Formula & Space group & lab value & Functional & Remark & Result \\
\hline
cubic Li$_3$CuS$_2$ & Pn$\bar{3}$m & - & HSE06 hybrid DFT & - & computed minimum direct band gap 2.71 eV \\
K3InP2 & Ibam & - & HSE06 hybrid DFT & - & computed minimum direct band gap 1.56 eV \\
monoclinic PbCuF$_8$ & C2/m & - & HSE06 hybrid DFT & - & computed minimum direct band gap 2.15 eV \\
P2BrCl7 & Cm & - & r²SCAN+D4 & - & computed minimum direct band gap 2.91 eV \\
fluorite zirconium(IV) oxide & - & ZrO2 (monoclinic, P21/c): smallest direct gap = 5.3 eV (electron energy loss spectroscopy) & HSE06 hybrid DFT & - & computed minimum direct band gap 5.38 eV \\
Tl2Ag2HfSe4 & P42/nnm & - & HSE06 hybrid DFT & - & computed minimum direct band gap 2.55 eV \\
rhombohedral Lu$_2$SF$_4$ & R$\bar{3}$m & - & HSE06 hybrid DFT & - & computed minimum direct band gap 5.22 eV \\
monoclinic Li$_2$ZnTiO$_4$ & P2/m & - & HSE06 hybrid DFT & - & computed minimum direct band gap 3.46 eV; density 4.34 g/cm^3; energy relative to competing phases 87 meV per atom \\
tetragonal TlCoF$_3$ & P4/mmm & - & r²SCAN+rVV10 & - & computed minimum direct band gap 1.46 eV \\
hexagonal plumbous fluoride & P$\bar{6}$2m & PbF2 (CaF2 type, Fm-3m): band gap = 5.0 eV (approximate) & HSE06 hybrid DFT & - & computed minimum direct band gap 4.39 eV \\
orthorhombic KLi$_2$Bi & Pmmn & - & HSE06 hybrid DFT & - & computed minimum direct band gap 0.77 eV \\
tetragonal caesium tetraiodoferrate(III) & I$\bar{4}$ & - & r²SCAN+U+rVV10 & - & computed minimum direct band gap 1.67 eV \\
tetragonal potassium chloropalladite & P4/mmm & optical gap = 1.83 eV (single crystal, 8 K, optical absorption), density = 2.67 g/cm³ (298 K) & HSE06+D3 & - & computed minimum direct band gap 3.16 eV; density 2.80 g/cm^3; energy relative to competing phases -48 meV per atom \\
chalcopyrite ZnSiAs2 & I-42d & smallest direct gap = 2.13 eV (chalcopyrite, 300 K, A transition, pseudodirect material) & HSE06 hybrid DFT & - & computed minimum direct band gap 1.75 eV \\
K2Na5O2I3 & I4/mmm & - & HSE06 hybrid DFT & - & computed minimum direct band gap 3.35 eV \\
monoclinic Rb$_2$BaHfO$_4$ & P2/c & - & HSE06 hybrid DFT & - & computed minimum direct band gap 4.46 eV \\
cubic Y$_3$Cu$_3$Sb$_4$ & I$\bar{4}$3d & - & HSE06 hybrid DFT & - & computed minimum direct band gap 0.69 eV \\
cubic zinc(II) chloride & Pa$\bar{3}$ & - & HSE06 hybrid DFT & - & computed minimum direct band gap 3.67 eV \\
cubic barium digermanide & P4$_3$32 & BaGe2 (orthorhombic, Pnma): band gap = 1.0 eV & r2SCAN meta-GGA & - & computed minimum direct band gap 0.43 eV \\
monoclinic CaMg$_4$O$_5$ & C2/m & - & HSE06 hybrid DFT & - & computed minimum direct band gap 6.08 eV \\
orthorhombic Ra$_3$BiO$_3$Br$_3$ & Pnma & - & HSE06 hybrid DFT & - & computed minimum direct band gap 4.86 eV \\
orthorhombic strontium tantalum oxynitride & Pmc2$_1$ & SrTaO2N (I4/mcm): band gap = 2.1 eV & r²SCANh & - & computed minimum direct band gap 2.32 eV; computed band gap including spin-orbit coupling 2.22 eV; density 7.94 g/cm^3; energy relative to competing phases -37 meV per atom \\
orthorhombic RbTlH$_2$ & Cmcm & - & HSE06 hybrid DFT & - & computed minimum direct band gap 0.32 eV \\
monoclinic Ru$_2$SeS$_3$ & P2$_1$ & - & HSE06 hybrid DFT & - & computed minimum direct band gap 1.79 eV \\
rhombohedral Li$_6$TlNbO$_6$ & R$\bar{3}$m & - & HSE06 hybrid DFT & - & computed minimum direct band gap 4.73 eV \\
Cu2SiSe2S & Cc & - & HSE06 hybrid DFT & - & computed minimum direct band gap 1.84 eV; density 4.77 g/cm^3 \\
LiTbTe2 & P3m1 & - & DFT (PBE) & 4f levels left out & computed minimum direct band gap 2.06 eV \\
monoclinic Ta$_3$As$_2$O$_{10}$F & C2 & - & HSE06 hybrid DFT & - & computed minimum direct band gap 4.30 eV \\
rhombohedral barium tellurite & R3m & BaTeO3 (P21/m): smallest direct gap = 3.8 eV (powder, diffuse reflectance) & HSE06 hybrid DFT & - & computed minimum direct band gap 2.85 eV \\
Lu2CdO4 & Fd-3m & - & r²SCANh & - & computed minimum direct band gap 3.51 eV; density 8.57 g/cm^3; energy relative to competing phases 50 meV per atom \\
TlHgSbTe3 & R-3m & - & HSE06 hybrid DFT & - & computed minimum direct band gap 0.97 eV \\
monoclinic Li$_2$CrMoS$_4$ & P2/c & - & HSE06 hybrid DFT & - & computed minimum direct band gap 2.02 eV \\